DFT results

formula  space group  case  theory  remark  result  experiment
(11-20) trigonal ordered CdSe0.5Te0.5 surface  P3m1  4.4 Å thin film  HSE06@PBE  -  calculated energy gap 2.91 eV  -
trigonal WHfSTe3  P3m1  substitutional vanadium on the hafnium site, 1 of 4 replaced  rev-vdW-DF2  -  density of states within about 0.4 eV of the Fermi energy 0.527 states/eV per atom  -
α-zirconium monosilicide  -  -  LDA (VWN)  -  density of states within about 0.2 eV of the Fermi energy 0.268 states/eV per atom  -
tetragonal ZrGeSb  P4/nmm  -  LDA  -  density of states within about 0.2 eV of the Fermi energy 0.339 states/eV per atom  -
(11-20) R8 germanium surface  -  slab thickness 11.1 Å, H-passivated  PBE  -  VBM depth below vacuum 4.32 eV  -
monoclinic PtNiSi2 (platinum nickel silicide)  Pm  neutral V_Ni (site 2 of 3), 24 atoms per supercell, pure elements as reference  MACE-MPA-0 (machine-learned potential)  -  defect formation enthalpy ΔH_f 1.47 eV  -
NiFe  -  (110) film, about 9 Å thick ({100} on the underlying cubic axes), with Mn for the outermost Fe  optB86b-vdW  -  work function Φ 4.56 eV  -
tetragonal titanium diantimonide  I4/mcm  Sn_Sb, 1 of 16 replaced  r2SCAN  doubtful: the average over energy may be far from the value at the Fermi level itself, and can even change the other way  density of states within about 0.4 eV of the Fermi energy 0.402 states/eV per atom  -
(010) monoclinic ordered Sc0.25Al0.75N surface  Cm  8.0 Å thin film  optB88-vdW  doubtful: it includes the strain energy of another functional's geometry  surface energy 2.13 J m-2  -
rhombohedral magnesium silicon nitride  R3m  -  PBE+D3(BJ)  -  bulk modulus B_0 160 GPa  MgSiN2 (Pna21): bulk modulus = 184 GPa (powder)
NaHfGa8  C2/m  (010) surface, 9.0 Å film  PBEsol  -  surface energy 0.68 J m-2  -
tetragonal ordered Mg0.5Cd0.5Te  P-4m2  Li_Mg, 1 of 8 replaced  PBEsol  -  ΔE_sub 0.96 eV  -
trigonal Cd5ZnO6 (cadmium zinc oxide)  P-3m1  neutral Zn_Cd (site 2 of 3), 36 atoms per supercell, pure elements as reference  LDA  doubtful: it includes the strain energy of another functional's geometry  defect formation enthalpy ΔH_f -0.18 eV  -
rhombohedral zirconium nitride chloride  R-3m  neutral V_N, supercell size: 24 atoms  SCAN  doubtful  calculated largest E_g near the Fermi energy 1.141 eV  undoped ZrNCl (R-3m): band gap = 2.5 eV
(001) monoclinic Al4SiO8 surface  C2/m  22.1 Å thin film  PBEsol  -  calculated minimum vertical band gap 2.627 eV  bulk Al4SiO8 (mullite, Pbam): band gap = 7.7 eV (single crystal, electron energy loss)
rhombohedral LaGaO3  R-3c  (11-20) surface, 11.2 Å film  PET-OMat-S (machine-learned potential)  -  surface energy 0.86 J m-2  -
rhombohedral CdNiO2 (cadmium nickel oxide)  R-3m  neutral V_O, supercell size: 32 atoms  PBEsol  -  average nearest-neighbor outward relaxation at the defect site -0.091 Å; greatest distance moved by any host atom 0.130 Å  -
orthorhombic WGeSi  Cmcm  -  LDA  -  lattice parameter a 4.580 Å; lattice constant b 7.953 Å; c lattice constant 4.575 Å; density 11.34 g cm⁻³; nearest-neighbor distance averaged over all atoms 2.613 Å; smallest interatomic separation 2.612 Å  -
trigonal ordered Ge0.125Si0.875  P3m1  neutral Xe_i, Ge-rich limit, 32-atom supercell  PET-OMat-S (machine-learned potential)  -  defect formation enthalpy ΔH_f 7.13 eV  -
NaGaTe2  I4/mcm  (101) surface, 7.8 Å film  HSE06@PBE  -  VBM depth below vacuum 5.37 eV  -
LiPtF6  R-3  neutral F interstitial, 32-atom cell  PBE  -  density of states within about 0.4 eV of the Fermi energy 0.613 states/eV per atom  -
HfTiSi2  Pmc21  (010) surface, 10.3 Å film  r2SCAN+SOC  -  work function Φ 3.98 eV  -
trigonal ordered Ga0.5Al0.5P0.5As0.5  P3m1  -  HSE06@PBE  -  calculated energy gap 1.84 eV  -
orthorhombic Sb3O7F  Cmmm  -  LDA  -  ΔH_f -1.49 eV/atom  -